Simulation summary

| Crystal | Symmetry | Case | Functional | Volume [Å³ per atom] | experimental value |
|---|---|---|---|---|---|
| Sc₂Te₃ (scandium sesquitelluride) | C2/c | - | PBEsol | 29 | Sc2Te3 (Fddd): volume 29.41 Å³/atom (298 K, diffraction) |
| Rb₂KTeH | P4/mmm | under uniaxial strain of +3% in the [100] direction | WC | 33 | - |
| CaAg₂In | Fm3̄m | - | r2SCAN+SOC | 21 | - |
| InAl2N3 | P3m1 | +1% uniaxial strain along [0001] | r²SCAN | 12 | - |
| Ti₃S₂Se₄ | P3m1 | ε_biax = -1% in the (0001) plane | optB88-vdW | 21 | - |
| Cs₂MoO₂S₂ | C2/c | - | HSE06 | 31 | - |
| K₂BaS₂ | I4/mmm | - | BEEF-vdW | 31 | - |
| ordered Cs₁.₅Li₁.₅P | R3̄m | - | r²SCAN | 32 | - |
| Cs₃AgAuI | I4/mmm | - | PBEsol | 41 | - |
| ordered In₂As₀.₅P₀.₅Bi | I4̄ | - | PET-MAD-S 1.6 (machine-learned potential) | 32 | - |
| ZrV3C4 | Pm-3m | - | GFN1-xTB (tight binding) | 10 | - |
| CdGa2S3Se | P1 | - | PBEsol | 23 | - |